First-principles data

r2SCAN+rVV10 gives CdHg$_{2}$S$_{2}$Se in C2, No. 5 an average volume per atom of 24.3 Å³ per atom.

DFT (PBEsol) predicts that Ca$_{2}$MoO$_{4}$ in I4/mmm, No. 139 has an average volume per atom of 12.8 Å³ per atom.

DFT (r2SCAN) gives Ti$_{2}$ZnN in R$\bar{3}$m, No. 166 (uniaxial [1$\bar{1}$00] strain of +1.6%) an average volume per atom of 13.1 Å³ per atom.

hybrid DFT (HSE06) predicts that Ta$_{4}$RhSi in I422, No. 97 has an average volume per atom of 16.5 Å³ per atom.

rev-vdW-DF2 gives SnIn$_{4}$Se$_{7}$ in P$\bar{3}$m1, No. 164 an average volume per atom of 25.8 Å³ per atom.

r2SCAN+D3(BJ) predicts that SnGeSSe$_{3}$ in P3m1, No. 156 has an average volume per atom of 23.7 Å³ per atom.

optB88-vdW gives GaScAl$_{2}$N$_{4}$ in I$\bar{4}$m2, No. 119 an average volume per atom of 9.8 Å³ per atom.

DFT (r2SCAN) predicts that LaIrRhPt3 in Imma has an average volume per atom of 18.2 Å³ per atom.

DFT (PBEsol) predicts that CsCaSbCl$_{6}$ in P312, No. 149 ((0001)-plane biaxial strain: +0.5%) has an average volume per atom of 35.6 Å³ per atom.

SevenNet-0 (machine-learned potential) predicts that Lu2ScAgO6 in P-1 has an average volume per atom of 12.5 Å³ per atom.

In experiments on MoO3 (Pnma), the volume is 12.69 Å³/atom (diffraction). TM predicts that MoO3 in P6/mmm has an average volume per atom of 10.8 Å³ per atom.

r2SCAN+rVV10 predicts that C$_{7}$H$_{5}$As in Pc, No. 7 has an average volume per atom of 12.0 Å³ per atom.

DFT (PBEsol) predicts that TiNiCu$_{4}$Al$_{2}$ in Pmmm, No. 47 ((010)-plane biaxial strain: -2%) has an average volume per atom of 12.4 Å³ per atom.

Measurements on MoSi2 (I4/mmm) find a volume of 13.42 Å³/atom (diffraction). PET-OMat-S (machine-learned potential) predicts that MoSi$_{2}$ in Cmcm, No. 63 has an average volume per atom of 13.8 Å³ per atom.

DFT (PBEsol) predicts that La$_{2}$Pt$_{2}$Pd$_{4}$B in I4/mmm, No. 139 has an average volume per atom of 17.0 Å³ per atom.

hybrid DFT (HSE06) gives CuPtNi2Al2 in Amm2 (-1.6% uniaxial strain along [001]) an average volume per atom of 12.5 Å³ per atom.

As measured, TiC (Fm-3m) has a volume of 10.13 Å³/atom (diffraction). DFT (PBEsol) predicts that TiC in P$\bar{6}$m2, No. 187 has an average volume per atom of 10.5 Å³ per atom.

CHGNet 0.3.0 (machine-learned potential) predicts that Zn$_{2}$Ge$_{2}$PAs$_{3}$ in P1, No. 1 (uniaxial [100] strain of +1%) has an average volume per atom of 23.0 Å³ per atom.

DFT (LDA) gives Ta$_{2}$V$_{3}$W in R$\bar{3}$m, No. 166 an average volume per atom of 14.8 Å³ per atom.

r2SCAN+rVV10 predicts that Ir2Ni in P-3m1 has an average volume per atom of 13.0 Å³ per atom.

CHGNet 0.3.0 (machine-learned potential) predicts that CuIr7 in Fm-3m (-1% biaxial strain in the (001) plane) has an average volume per atom of 14.2 Å³ per atom.

As measured, HgS (F-43m) has a volume of 25.05 Å³/atom (diffraction). hybrid DFT (HSE06) predicts that HgS in R3m has an average volume per atom of 26.0 Å³ per atom.

Experimentally, LaCoO3 (Pm-3m) has a volume of 11.15 Å³/atom (diffraction). PET-OMat-S (machine-learned potential) predicts that LaCoO$_{3}$ in Imma, No. 74 has an average volume per atom of 11.5 Å³ per atom.

Measurements on BaRh2B2 (I4/mmm) find a volume of 17.24 Å³/atom (diffraction). DFT (PBEsol) gives BaRh2B2 in I4/mmm an average volume per atom of 17.1 Å³ per atom.

DFT (PBEsol) predicts that In$_{7}$NP$_{6}$ in R3m, No. 160 has an average volume per atom of 23.9 Å³ per atom.

When Fe2O3 (R-3c) at ambient pressure is measured, the volume is 10.06 Å³/atom (diffraction). DFT (r2SCAN) predicts that α-Fe2O3 in R-3c (at 5 GPa) (remark: doubtful: the run may have ended in a false, metastable or unconverged electronic or spin state) has an average volume per atom of 8.6 Å³ per atom.

DFT (PBEsol) gives Zn$_{2}$Ga$_{3}$AlIn$_{2}$ in Immm, No. 71 an average volume per atom of 18.6 Å³ per atom.

DFT (PBEsol) predicts that Co$_{2}$Pt$_{5}$Ni$_{3}$Si$_{5}$ in R3m, No. 160 has an average volume per atom of 14.1 Å³ per atom.

DFT (r2SCAN) gives Zr6AlCrO2 in Amm2 (at 4 GPa) an average volume per atom of 16.4 Å³ per atom.

PET-MAD-S 1.6 (machine-learned potential) predicts that AuAgB2S4 in I-4 has an average volume per atom of 16.0 Å³ per atom.

DFT (r2SCAN) gives In$_{2}$Ga$_{5}$As$_{5}$Sb$_{2}$ in R3m, No. 160 an average volume per atom of 26.1 Å³ per atom.

DFT (PBEsol) gives Y4Li4Se3STe4 in Pm an average volume per atom of 25.4 Å³ per atom.